[LDA (VWN)] indium aluminum oxide (In3AlO6) (R3, No. 146): mean electron mass = 0.21 electron masses
[DFT-PBEsol] strontium zirconium titanium oxide (Sr2ZrTiO6) (I4/m, No. 87), +1.5% (100) biaxial strain: energy relative to the unstrained cell = 5.611 meV/atom, mean in-plane stress, positive in tension = 4.817 GPa
[DFT-r2SCAN] GaAs (R-3m): theoretical band gap = 0.45 eV [expt.: GaAs (zincblende, F-43m): band gap 1.42 eV (300 K, spectroscopic ellipsometry)]
[DFT-PBEsol] mercury zinc selenide (Hg2ZnSe3) (I-4m2, No. 119): volume = 26.7 Å³ per atom
[PBEsol+U+D3(BJ)] Bi2RuVO6 (P4/mmm) (remark: doubtful): theoretical band gap = 0.00 eV
[r2SCAN+D3(BJ)] hcp Zn (P63/mmc): volume = 14.1 Å³ per atom [expt.: volume 15.21 Å³/atom (diffraction)]
[DFT-PBEsol] NbMo intermetallic (Cmmm, No. 65), at p = 4 GPa (remark: without LO-TO splitting): top optical phonon = 262 cm⁻¹
[DFT-PBE] Sc2CuGa8 intermetallic (P4/mmm, No. 123): theoretical band gap = 0.00 eV